HSE06+D3(BJ) gives C₅H₈N₄O₄ (Cc, #9) (pressurized to 2 GPa) a volume of 8 Å³ per atom. As measured, C5H8N4O4 (Cc) at ambient pressure has a volume of 9.37 Å³/atom (100 K, diffraction). SevenNet-0 (machine-learned potential) gives AsAu₃BaPb₄Sr (Pmm2, #25) a volume of 30 Å³ per atom. r2SCAN predicts that Ga₄IrPtSr₂ (Amm2, #38) (biaxial ε∥ = -1.5%, (001) plane) has a volume of 21 Å³ per atom. LDA predicts that CaIr₄La₂Mg₃ (C222, #21) has a volume of 20 Å³ per atom.